First-principles data

We ran r²SCAN on B3 V1 [R-3m, No. 166] and found that its calculated density is 4.112 g/cm3, its average distance from each atom to its closest neighbor is 1.848 Å, its unit-cell edge length a is 5.177 Å, its length of lattice vector c is 8.703 Å and its V-site bond length averaged over the 12 nearest neighbours is 2.256 Å.
When TiMoS3Se [Cm] is calculated with HSE03, the calculated electronic band gap is 0.00 eV.
When Ag1 I2 O6 Rb1 [Pm, No. 6] is calculated with HSE, the calculated lowest direct band-gap energy E_dir is 4.077 eV.
We ran HSE06+D3(BJ) on Hg1 P2 [P6_3/mmc, No. 194] (at 8 gigapascals) (remark: doubtful: it relaxed to a cell whose proportions differ from the given one's by over 8%) and found that its lowest q = 0 optical phonon frequency ν_opt (minus sign if imaginary) is 28.70 1/cm.
When Mg1 Se2 [Pnnm, No. 58] is calculated with r2SCAN+rVV10, the volume is 22.8 Å^3/atom.
When Ba2 O3 Sc1 [Immm, No. 71] (uniaxial strain ε = +1.5% along [001]) is calculated with MACE-MPA-0 (machine-learned potential), the lowest q = 0 optical phonon frequency ν_opt (minus sign if imaginary) is 70.10 1/cm.
When As2 Co2 K1 [I4/mmm, No. 139] is calculated with GGA-PBEsol (remark: without LO-TO splitting), the ω_max(Γ) is 326 1/cm.
We ran PET-OMat-S (machine-learned potential) on In1 K1 Te2 [I4/mcm, No. 140] and found that its average lattice thermal conductivity at 300 K is 0.945 W/(m K), its κ_lat ⊥ c at 300 K is 0.462 W/(m K), its lattice thermal conductivity in the c direction at 300 K is 1.911 W/(m K) and its directionally averaged lattice thermal conductivity at 300 K without isotope scattering is 0.952 W/(m K).
When Ag1 Ba2 Cu1 F2 Te2 [P-4m2, No. 115] (at 3 gigapascals) is calculated with GGA-PBEsol (remark: without LO-TO splitting), the ω_max(Γ) is 256 1/cm.
When Mg2 Sb2 Yb1 [P-3m1, No. 164] is calculated with MACE-MPA-0 (machine-learned potential), the volume is 28.9 Å^3/atom. As measured, Mg2 Sb2 Yb1 (P-3m1) has a volume of 28.24 Å³/atom (diffraction).
We ran WC on AuPO4 [I-4] (remark: doubtful: it includes the strain energy of another functional's geometry) and found that its formation energy from the elements is -1.19 eV per atom.
We ran GGA-PBEsol on Al5 Co1 Ta2 [Cmmm, No. 65] (remark: not the ground state) and found that its formation energy from the elements is -0.17 eV per atom.